tetragonal Sr2CaTi3O9 (P4/mmm, No. 123) was studied in r²SCAN, where its heat of formation equals -3.43 eV per atom.
Within GGA-PBEsol, orthorhombic Li8S (Immm, No. 71) is found to have an average DOS within approximately ±0.2 eV of the Fermi level of 0.344 states/eV per atom.
hexagonal Rb4CuPBr3 (P-6m2, No. 187) (at 2 GPa) was studied in revTPSS, where its average DOS within approximately ±0.2 eV of the Fermi level equals 0.220 states/eV per atom, its near-EF spin polarization equals 12.64 % and its largest single-site spin moment (m_max) equals 0.064 μB.
WC-type NbN (P-6m2) was studied in GGA-PBEsol, where its total DOS at the Fermi energy equals 0.114 states/eV per atom.
Within rev-vdW-DF2, rhombohedral Ga2AsBr (R3m, No. 160) (-0.5% biaxial strain in the (0001) plane) is found to have an a-axis length of 4.024 Å, a unit-cell parameter c of 24.02 Å, a D_calc of 4.350 g/cm^3, a nearest-neighbor distance averaged over all atoms of 2.559 Å, a distance from bromine to the closest atom in its first coordination shell of 2.757 Å and a longest Br–neighbour distance in the first coordination sphere of 2.757 Å.
Within GGA-PBEsol, tetragonal praseodymium cuprate (Pr2CuO4) (I4/mmm, No. 139) is found to have a heat of formation of -2.76 eV per atom.
Within MACE-MPA-0 (machine-learned potential), orthorhombic ZrNiSi2 (Pmn21, No. 31) (remark: without LO-TO splitting) is found to have a highest-frequency Γ mode without LO–TO splitting of 373 cm-1.
cubic BaSrMgReO6 (F-43m, No. 216) (+1.5% uniaxial strain along [001], other dimensions held) was studied in PW91, where its average DOS within approximately ±0.2 eV of the Fermi level equals 0.393 states/eV per atom, its near-EF spin polarization equals 79.54 % and its largest single-site spin moment (m_max) equals 0.666 μB.
trigonal ScGaN2 (P3m1, No. 156) was studied in PET-MAD-S 1.6 (machine-learned potential), where its mean atomic volume equals 12.9 Å³/atom.
monoclinic Pb4SiGe3 (Pm, No. 6) was studied in PET-OMat-S (machine-learned potential), where its heat of formation equals 0.30 eV per atom.
Within PW91, H-phase Ti2AlN is found to have an average DOS within approximately ±0.2 eV of the Fermi level of 0.480 states/eV per atom.
rhombohedral Y3Sc2Al2N7 (R3m, No. 160) was studied in PET-OMat-S (machine-learned potential), where its heat of formation equals -1.53 eV per atom.
Within GGA-PBE, monoclinic PtPd2NiSi4 (Pm, No. 6) (+1.6% biaxial strain in the (100) plane) is found to have an average DOS within approximately ±0.2 eV of the Fermi level of 0.307 states/eV per atom, an E_strain of 6.421 meV/atom and a mean biaxial stress (tension positive) of 4.243 GPa.
Within PET-MAD-S 1.6 (machine-learned potential), orthorhombic Pt2GeSi (Pmn21, No. 31) (-1.5% biaxial strain in the (001) plane) is found to have a mean atomic volume of 15.5 Å³/atom.
C40 vanadium disilicide (P6422, No. 181) was studied in r²SCAN, where its D_calc equals 4.741 g/cm^3, its nearest-neighbor distance averaged over all atoms equals 2.472 Å, its a-axis length equals 4.534 Å, its unit-cell parameter c equals 6.322 Å and its ⟨dNN⟩ (V site, 10-fold coordination) equals 2.566 Å. In experiments on VSi2 (P6422), the density is 4.6 g/cm³ (300 K) and a = 4.572, c = 6.373 Å (C40).
tetragonal Ta2WRu (P4/mmm, No. 123) (+3% uniaxial strain along [110]) was studied in PET-OMat-S (machine-learned potential) (remark: without LO-TO splitting), where its highest-frequency Γ mode without LO–TO splitting equals 206 cm-1.
Within r²SCAN, hexagonal Ru2B3 (P63/mmc, No. 194) is found to have a mean atomic volume of 9.4 Å³/atom. As measured, it has a volume of 9.36 Å³/atom (diffraction).
Within HSE06@PBE, beta-SbO2 (C2/c) (+1.5% uniaxial strain along [100]) is found to have a calculated VBM–CBM gap of 3.28 eV. In experiments on unstrained SbO2 (phase not stated), the optical gap is 2.95 eV (UV spectroscopy).
Within GGA-PBE, triclinic Zr2N2O (P1, No. 1) (-4.5% uniaxial strain along [001]) is found to have a mean atomic volume of 12.7 Å³/atom.
A two-dimensional crystal of ZrSSe was studied in LDA (remark: doubtful), where its CBM depth below vacuum equals 5.46 eV.
monoclinic CuInW2O8 (C2/c, No. 15) (+1% biaxial strain in the (001) plane, other dimensions held) was studied in GGA-PBEsol, where its E_strain equals 1.539 meV/atom and its mean biaxial stress (tension positive) equals 2.598 GPa.
NaLiC2 (Imm2) was studied in PBE+D4 (remark: without LO-TO splitting), where its highest-frequency Γ mode without LO–TO splitting equals 1865 cm-1.
orthorhombic Zr4CN3 (Cmmm, No. 65) (+1% uniaxial strain along [001]) was studied in GGA-PBE, where its a-axis length equals 6.523 Å, its lattice parameter b equals 9.234 Å, its unit-cell parameter c equals 3.305 Å, its D_calc equals 6.990 g/cm^3, its nearest-neighbor distance averaged over all atoms equals 2.304 Å and its distance from zirconium to the closest atom in its first coordination shell equals 2.292 Å.
hexagonal B2NSb (P-6m2, No. 187) was studied in r2SCAN+rVV10, where its mean atomic volume equals 15.6 Å³/atom.
rhombohedral CdSb2TiS6 (R3, No. 146) (on the lattice of MgSb2TiS6) was studied in PBEsol+U, where its calculated VBM–CBM gap equals 0.76 eV.
Within GGA-PBE, Cd3Sc2O6 (R3m) is found to have a harmonic mean of the directional hole effective masses of 0.805 m_e.
NbAl2 (Fddd) was studied in AM05, where its total DOS at the Fermi energy equals 1.105 states/eV per atom.
monoclinic CuSn3 (C2/m, No. 12) (at 2 GPa) was studied in PET-OMat-S (machine-learned potential) (remark: doubtful: it relaxed to a cell whose proportions differ from the given one's by over 8%), where its mean atomic volume equals 23.0 Å³/atom.
monoclinic Mg3SiGe2N6 (C2/m, No. 12) was studied in revTPSS (remark: doubtful), where its CBM effective mass equals 0.43 m_e.
Within CHGNet 0.3.0 (machine-learned potential), trigonal LaLuSc2O6 (P-3m1, No. 164) (+1% biaxial strain in the (0001) plane) is found to have a mean atomic volume of 14.5 Å³/atom.
orthorhombic GeNbO3 (Amm2, No. 38) was studied in SevenNet-0 (machine-learned potential), where its mean atomic volume equals 14.0 Å³/atom.
Within GGA-PBEsol, rhombohedral MgNiO2 (R-3m, No. 166) is found to have a CBM effective mass of 1.82 m_e.